Simulation summary

| formula | space group | case | theory | remark | result | measured |
|---|---|---|---|---|---|---|
| NiPtCuAl₅ | P4mm, tetragonal | - | PET-OMat-S (machine-learned potential) | - | bulk elastic modulus 117 GPa | - |
| ethenetetracarbonitrile | P2₁/c, monoclinic | - | r2SCAN+D3(BJ) | - | bulk elastic modulus 9 GPa | - |
| ordered Sc₀.₂₅Al₀.₇₅N | Amm2, orthorhombic | C2 ordering | r²SCAN | - | lowest photon energy hν with α ≥ 10 μm⁻¹ 4.519 eV; R(589 nm) 15.56 %; index of refraction at 589 nm 2.303; absorption index k at 589 nm 0.000; index of refraction at 193 nm 2.313; absorption index k at 193 nm 1.430 | - |
| IrCo₅Ag₂ | Amm2, orthorhombic | ε_[001] = -1%, uniaxial | GGA-PBEsol | - | longest Co–neighbour distance in the first coordination sphere 2.745 Å; average strain perpendicular to the loading direction 0.403 % | - |
| C₁₃H₁₀N₄O₅ | C2, monoclinic | biaxially strained by +3% in the (010) plane | rev-vdW-DF2 | - | theoretical Eg^dir 2.046 eV | - |
| Ti6CoCu | I4/mmm | - | r2SCAN-L | - | density of electronic states g(E) within roughly 0.2 eV on either side of the Fermi level 1.031 states/eV per atom | - |
| C₄H₄O₂ | P2₁, monoclinic | biaxially strained by +3% in the (001) plane | r2SCAN+D3(BJ) | - | volume per atom 10.1 A^3/atom | unstrained C4H4O2 (P21): volume 10.37 Å³/atom (118 K, diffraction) |
| Au6InSn | Cmmm | +1.5% shear strain between [100] and [010] | GGA-PBEsol | - | R(589 nm) 73.79 %; index of refraction at 589 nm 1.879; absorption index k at 589 nm 4.515; index of refraction at 193 nm 1.099; absorption index k at 193 nm 1.842 | - |
| Ag₂CuIn₂ | I4mm, tetragonal | - | r²SCAN | - | lattice parameter a 3.408 Å; cell parameter along the c axis 16.19 Å; calculated density 8.988 g/cm^3; ⟨dNN⟩ 2.807 Å | - |
| Ga4NPAs2 | P-4m2 | - | HSE12s | - | theoretical electronic band gap 0.83 eV | - |
| SrLaAgSTe₂ | Cmcm, orthorhombic | - | PET-OMAD-S (machine-learned potential) | without LO-TO splitting | highest-frequency Γ mode without LO–TO splitting 246 1/cm | - |
| Co₃Al₂ | R3̄m, rhombohedral | ε_[0001] = -0.8%, uniaxial | MACE-MPA-0 (machine-learned potential) | - | volume per atom 12.6 A^3/atom | - |
| MnSn₃O₈ | R3̄m, rhombohedral | - | HSE06+BSE | - | ground-state direct-exciton binding energy 1.185 eV; E_opt (first bright exciton) 2.049 eV | - |
| TiMn₂Fe₅ | I4/mmm, tetragonal | 2.5 GPa | r²SCAN | doubtful: it relaxed to a cell whose proportions differ from the given one's by over 8% | density of electronic states g(E) within roughly 0.2 eV on either side of the Fermi level 0.757 states/eV per atom; spin polarization near the Fermi level -42.96 %; highest spin magnetic moment among all atomic sites 3.548 Bohr magnetons; atomic orbital magnetic moment (most magnetic element) 0.047 Bohr magnetons | - |
| 36H-SiC | P3m1 | +1% biaxial strain in the (0001) plane | GGA-PBEsol | - | volume per atom 10.5 A^3/atom | unstrained SiC (P3m1): volume 10.33 Å³/atom (diffraction) |
| NaAgTe | Cmme, orthorhombic | - | TASK | - | directionally averaged hole effective mass (harmonic mean) 0.868 m_e | - |
| WRe2S4Se2 | P-6m2 | - | mBEEF | doubtful: it includes the strain energy of another functional's geometry | formation energy -0.25 eV/atom | - |
| TaPt₂Ni | I4/mmm, tetragonal | ε_[001] = +1%, uniaxial | r²SCAN | - | density of electronic states g(E) within roughly 0.2 eV on either side of the Fermi level 0.400 states/eV per atom; ⟨vF⟩ 5.119 10⁵ m/s; strain energy per atom 1.165 meV atom⁻¹; applied uniaxial stress (σ > 0 for tension) 2.614 GPa | - |
| Nb₂CoIrNi₈ | P4̄m2, tetragonal | ε_[100] = +0.8%, uniaxial | GGA-PBEsol | - | cell parameter along the c axis 6.531 Å; calculated density 10.69 g/cm^3; ⟨dNN⟩ 2.434 Å; d_min(Nb–first shell) 2.704 Å; longest Nb–neighbour distance in the first coordination sphere 2.857 Å; average strain perpendicular to the loading direction -0.223 % | - |
| C27H22N2O | P-1 | at 1 GPa | rVV10 | - | longest C–neighbour distance in the first coordination sphere 1.529 Å; ΔV/V -5.556 % | - |
| TaVPt₈ | Cmmm, orthorhombic | cell parameters taken from ZrTaPt₈ | rMS-RPBEl | doubtful: the average over energy may be far from the value at the Fermi level itself, and can even change the other way | density of electronic states g(E) within roughly 0.2 eV on either side of the Fermi level 1.194 states/eV per atom | - |
| Nb₂Rh₂In | I4/mmm, tetragonal | - | HSE06 | doubtful: it relaxed to a cell whose proportions differ from the given one's by over 8% | density of electronic states g(E) within roughly 0.2 eV on either side of the Fermi level 0.442 states/eV per atom | - |
| KNaCu2TeSe | P-3m1 | +1.8% shear strain between [11-20] and [1-100] | HSE06 | - | theoretical Eg^dir 0.796 eV | - |
| YTaN₂O | C2/m, monoclinic | - | GGA-PBEsol | - | calculated density 8.585 g/cm^3; ⟨dNN⟩ 2.090 Å; lattice parameter a 7.712 Å; lattice constant b 7.804 Å; cell parameter along the c axis 5.568 Å; β (conventional cell) 133.6 deg | - |
| SrCuNiP₂ | F222, orthorhombic | F222 ordering | optB88-vdW | doubtful: it includes the strain energy of another functional's geometry | formation energy -0.72 eV/atom | - |
| WSnO4 | Pnna | - | GGA-PBEsol | - | volume per atom 13.6 A^3/atom | volume 13.65 Å³/atom (diffraction) |
| Fe2Ni9Pb | P4/mmm | - | r2SCAN+rVV10 | - | total magnetic moment per atom 0.96 μB per atom | - |
| Al₃MoC₄ | R3̄m, rhombohedral | cell parameters taken from Ti₃MoC₄ | GGA-PBEsol | - | bulk elastic modulus 204 GPa | - |
| YTa₃O₉ | Pnma, orthorhombic | cell parameters taken from LaTa₃O₉ | r²SCAN | - | ⟨dNN⟩ 2.004 Å; mean Y-site bond distance (CN = 9) 2.498 Å | - |
| V₃Mo₅ | P4/mmm, tetragonal | - | r²SCAN | - | density of electronic states g(E) within roughly 0.2 eV on either side of the Fermi level 0.562 states/eV per atom | - |
| K2CAs2 | C2/m | - | GGA-PBEsol | - | volume per atom 30.1 A^3/atom | - |
| CuFeBr₂I₂ | P1, triclinic | +2% biaxial strain in (010), no Poisson relaxation | r²SCAN | doubtful | directionally averaged hole effective mass (harmonic mean) 1.987 m_e | - |